Calculated properties

Compound	Space group	System	Method	Remark	Theoretical energy band gap [eV]	observed
Be2MgZn2O5	Cm, no. 8	+3% (001) biaxial strain, out-of-plane dimension fixed	PBEsol	-	2.11	-
BaMoSe4	I4_1/a, no. 88	-	HSE06@PBE	-	1.21	-
cadmium indium selenide (CdIn2Se4)	C2, no. 5	-	r²SCAN	-	1.36	CdIn2Se4 (α, P-42m): band gap 1.51 eV (indirect, absorption edge)
KMnAs	P4/nmm, no. 129	-	PBE	-	0.74	-
InGa2AsSb2	Cm	+0.8% uniaxial strain along [100]	PBEsol	-	0.00	-
Ca2NBr	R-3m	+2.25% biaxial strain in the (0001) plane, other dimensions held	rev-vdW-DF2	-	2.42	-
Ga4SbAs2P	P-42m, no. 111	(001)-plane biaxial strain: +3%	LAK	-	0.31	-
PbSrHfSnO6	Pmmm, no. 47	-	HSE06@PBE	-	4.59	-
elemental silver (Ag)	Cmcm, no. 63	-	RPBE	-	0.00	Ag (Fm-3m): band gap 0 eV (a metal, no gap)
perovskite rubidium manganese trifluoride	Pm-3m, no. 221	-	PBE	-	2.80	-
bismuth(III) phosphate (BiPO4)	Cmcm, no. 63	(010)-plane biaxial strain: +1.5%	PBEsol	-	3.78	BiPO4 (P21/c): optical gap 3.8 eV (from a Tauc plot for an indirect gap, at an unstated temperature, by diffuse reflectance, on a powder)
cubic perovskite potassium trifluorozincate	Pm-3m, no. 221	-	HSE06	doubtful: the step to a band edge, which was taken from another method's bands, may not hold here	6.00	-